Calculations on SnGe3Si6 (R3m) (-1.2% biaxial strain in the (0001) plane) with MACE-MPA-0 (machine-learned potential) (remark: without LO-TO splitting) yield a highest-frequency Γ mode without LO–TO splitting of 407 cm⁻¹.
With DFT (PBEsol), we obtain for A15 Ta3Au (Pm-3n) an incompressibility of 221 GPa.
Calculations on monoclinic Hf-W compound Hf2W (C2/m) with DFT (PBEsol) (remark: without LO-TO splitting) yield a highest-frequency Γ mode without LO–TO splitting of 172 cm⁻¹.
Calculations on rhombohedral Cd4HgSe2Te3 (R3m) with vdW-DF yield a V/N of 34.9 Å^3/atom.
Calculations on orthorhombic Al6PAs5 (C222) with PET-OMAD-S (machine-learned potential) yield a V/N of 22.5 Å^3/atom.
Calculations on trigonal WMo2S5Te (P3m1) (-0.5% equibiaxial strain in (0001)) with DFT-LDA yield a V/N of 17.8 Å^3/atom.
Calculations on tetragonal ZnCN2 (I-42d) with HSE06 hybrid DFT yield a unit-cell parameter a of 8.950 Å, a c-axis lattice parameter of 5.367 Å, a D_calc of 3.257 g/cm^3, an average nearest-neighbor distance of 1.413 Å, a shortest center-to-vertex distance in the Zn coordination polyhedron of 1.995 Å and a longest center-to-vertex distance in the Zn coordination polyhedron of 2.043 Å. When it is measured, a = 8.805, c = 5.433 Å (293 K, diffraction).
Calculations on ZrSnO4 (Cmmm) (at 4 GPa) with PET-OMAD-S (machine-learned potential) yield a frequency of the lowest Γ-point optical mode (negative values denote imaginary frequencies) of -30.01 cm⁻¹.
With DFT (PBEsol), we obtain for rhombohedral strontium rhodium fluoride (SrRhF6) (R-3) (using the CaRhF6 cell parameters) a total magnetic moment per atom of 0.12 μB/atom.
Calculations on monoclinic TaNbCTe2 (C2/m) with BEEF-vdW yield a V/N of 20.9 Å^3/atom.
Calculations on cubic Hf-Au-Sn compound HfAuSn (F-43m) with DFT (PBEsol) yield an E_form of -0.29 eV per atom.
Calculations on tetragonal Ti-Pt-Zn compound Ti4PtZn (P4/mmm) with DFT-LDA yield a D(E) averaged from about 0.2 eV below to about 0.2 eV above E_F of 0.742 states/eV per atom.
With HSE06 hybrid DFT, we obtain for Al4NAs2P (P3m1) a stiffness matrix element C13 of 53.90 GPa, a stiffness matrix element C33 of 198.0 GPa, a stiffness matrix element C44 of 39.82 GPa, a ν (Hill average) of 0.339, a Vickers hardness (empirical model) of 5.043 GPa and a polycrystalline P-wave velocity of 6.418 km s⁻¹.
With DFT (PBEsol), we obtain for AuGeTe4 (C2/m) (-1.2% biaxial strain in the (010) plane) a longest center-to-vertex distance in the Te coordination polyhedron of 3.218 Å and a relative change in the (010) interplanar spacing of 1.292 %.
With PET-OMAD-S (machine-learned potential), we obtain for tetragonal CuAl2AsS2 (I-4m2) (using the CuGa2AsS2 cell parameters) (remark: without LO-TO splitting) a highest-frequency Γ mode without LO–TO splitting of 434 cm⁻¹.
With PET-MAD-S 1.6 (machine-learned potential), we obtain for orthorhombic Pb3Si2C3 (Fmm2) a V/N of 20.1 Å^3/atom.
With HSE06 hybrid DFT, we obtain for SrPbCdO2Br2 (Cm) a computed band gap of 3.89 eV.
With MACE-MPA-0 (machine-learned potential), we obtain for orthorhombic Mg-Cd-In-Bi compound MgCdInBi (Pmmm) (-0.8% [001] uniaxial strain) (remark: doubtful: it relaxed to a cell whose proportions differ from the given one's by over 8%) an E(ε) − E(0) of 0.104 meV per atom and a uniaxial stress (+ tensile, − compressive) of -0.153 GPa.
Calculations on triclinic potassium gallium fluoride (KGaF3) (P-1) with DFT (PBEsol) yield an incompressibility of 16 GPa.
Calculations on orthorhombic Bi2GeO5 (Cmc21) (+1% equibiaxial strain in (001)) with r2SCAN+rVV10 yield a computed minimum direct band gap of 3.155 eV. Experimentally, Bi2GeO5 (orthorhombic, Cmc21) has an optical gap of 3.35 eV (powder, nanostructure, from absorption edge near 370 nm, nanosheet microflowers, UV-vis diffuse reflectance).
Calculations on InGa2PAs2 (Imm2) with r2SCAN meta-GGA yield a frequency of the lowest Γ-point optical mode (negative values denote imaginary frequencies) of 64.50 cm⁻¹, a Tr(κ_L)/3 at 300 K of 26.27 W m-1 K-1 and a directionally averaged lattice thermal conductivity at 300 K without isotope scattering of 26.59 W m-1 K-1.
With optB86b-vdW, we obtain for orthorhombic Lu2Sc2S3O4 (Amm2) (remark: doubtful: it includes the strain energy of another functional's geometry) an E_form of -3.00 eV per atom.
With r2SCAN+D3(BJ)-ATM, we obtain for trigonal Ga4Al4TeSe7 (P3m1) (remark: without LO-TO splitting) a highest-frequency Γ mode without LO–TO splitting of 458 cm⁻¹.
With HSE06 hybrid DFT, we obtain for cubic Pd-In compound Pd3In (Pm-3m) (-0.8% [110] uniaxial strain) a V/N of 16.0 Å^3/atom.